Calculated properties

KO₃Br in No. 160, (112̄0) slab, film 12.1 angstroms in thickness / HSE06 hybrid DFT / ionisation energy: 7.48 eV
CdMgCl₄, isolated sheet / DFT (PBE) / ionisation energy: 7.96 eV
GaAlP₂ in No. 156, (112̄0) slab, film 3.8 angstroms in thickness / DFT (PBEsol) / ionisation energy: 5.89 eV
Al2PAs in Pmn21, (100) surface, 3.9 Å film / DFT (PBEsol) / ionisation energy: 5.86 eV
θ-Al₂O₃ in No. 12, (100) slab, film 17.4 angstroms in thickness / DFT-LDA / ionisation energy: 7.04 eV
wurtzite AlAs, (101̄0) slab, film 13.9 angstroms in thickness / DFT (PBEsol) / ionisation energy: 5.36 eV [measured: AlAs (F-43m): ionisation energy 6 eV]
In₂Ga₂PAs₃ in No. 160, (112̄0) slab, film 8.2 angstroms in thickness / DFT-LDA / ionisation energy: 5.22 eV
Ga₃Al₂P₂As₃ in No. 44, (100) slab, film 8.0 angstroms in thickness / DFT-LDA / ionisation energy: 5.39 eV
WMo₃O₁₂ in No. 38, isolated sheet, number of layers: 1 / r²SCAN+rVV10 (remark: doubtful) / ionisation energy: 8.36 eV
Li₂O in No. 225, (111) slab, film 7.9 angstroms in thickness / r2SCAN meta-GGA / ionisation energy: 4.13 eV
GeTe, (11-20) film, about 13 Å thick / DFT-LDA / ionisation energy: 5.06 eV
monoclinic HfO₂, (010) slab, film 10.4 angstroms in thickness / DFT (PBE) / ionisation energy: 3.68 eV
NaLiH₄N₂ in No. 43, (010) slab, film 10.5 angstroms in thickness / DFT (PBE) / ionisation energy: 3.86 eV
Al5PAs4 in Cm, (010) surface, 8.0 Å film / PBEsol+D3 / ionisation energy: 5.34 eV
vacancy-ordered double perovskite Cs₂PtI₆, (111) slab, film 6.5 angstroms in thickness / r2SCAN meta-GGA / ionisation energy: 5.71 eV
TiS₂, isolated sheet / HSE06 hybrid DFT / ionisation energy: 7.40 eV
InAlN₂ in No. 122, (110) slab, film 10.0 angstroms in thickness / PW91 / ionisation energy: 5.35 eV
Te, (10-11) film, about 10 Å thick, with Se for the outermost Te / DFT-LDA / ionisation energy: 5.07 eV
HfS₂ in No. 186, isolated sheet, 4 layers thick / HSE06 hybrid DFT (remark: doubtful) / ionisation energy: 6.82 eV
PtSe₂, isolated sheet / DFT (PBEsol) / ionisation energy: 5.73 eV
rutile TiO2 in P42/mnm, (100) surface, 11.5 Å film / DFT-LDA / ionisation energy: 7.78 eV [measured: TiO2 (P42/mnm): ionisation energy 8 eV ((110) face)]
β-V₂O₅, isolated sheet, number of layers: 1 / PBE+D3(BJ) / ionisation energy: 8.85 eV
CuAlTe₂ in No. 122, (110) slab, film 8.5 angstroms in thickness / HSE06 hybrid DFT / ionisation energy: 5.61 eV
ZnHgSSe in No. 156, (112̄0) slab, film 8.3 angstroms in thickness / HSE06 hybrid DFT / ionisation energy: 6.47 eV
beta-TaNO, (001) slab, film 10.1 angstroms in thickness / DFT (PBE) / ionisation energy: 6.86 eV
zinc blende SiGe in No. 216, (110) slab, d_slab = 11.7 Å, hydrogen termination / r2SCAN meta-GGA / ionisation energy: 4.59 eV
KNaI₂ in No. 166, (112̄0) slab, film 7.1 angstroms in thickness / PBE+D4 / ionisation energy: 5.25 eV
Sc₂O₃ in No. 167, (101̄1) slab, film 8.9 angstroms in thickness / DFT (PBE) / ionisation energy: 5.72 eV
BaLa₂HfO₆, slab model of the (001) surface, approximately 9 Å thick, indexed in the ordered unit cell, with Bi on the outermost La sites / DFT (PBEsol) / ionisation energy: 5.28 eV
VReS₄, isolated sheet / DFT (PBEsol) / ionisation energy: 5.72 eV
GeSiCSn in P3m1, (11-20) surface, 7.5 Å film / DFT (PBE) / ionisation energy: 4.54 eV
Sb₂SeTe₂ in No. 160, isolated sheet, 3 layers thick / LAK (remark: doubtful) / ionisation energy: 3.94 eV